DFT results

PtTl$_{4}$ (Im$\bar{3}$m) by PBE (remark: doubtful) → density of electronic states g(E) within roughly 0.2 eV on either side of the Fermi level 0.652 states/eV per atom
zinc metastannate (Pnma), keeping the CdSnO$_{3}$ lattice by r2SCAN → calculated minimum vertical band gap 1.577 eV; vs experimental value: unstrained ZnSnO3 (R-3): optical gap = 3.7 eV (at an unstated temperature, by optical absorption)
rock-salt scandium mononitride, (001) biaxial strain, ε$_{∥}$ = +2.4%, ε$_{⊥}$ = 0 by SCAN → calculated band gap 0.32 eV; vs experimental value: unstrained ScN (Fm-3m): band gap = 0.9 eV
MnNbTaV$_{3}$ (R3m) by PBE → unit-cell parameter a 5.043 angstrom, unit-cell edge length c 12.00 angstrom, density 9.081 g/cm^3, average nearest-neighbor distance 2.610 angstrom, min. Nb–1NN distance 2.887 angstrom, longest Nb–neighbour distance in the first coordination sphere 3.074 angstrom